HSE06+D3 gives chalcopyrite copper aluminium diselenide a V/N of 21.0 Å3/atom. In experiments on it, the volume is 21.54 Å³/atom (diffraction).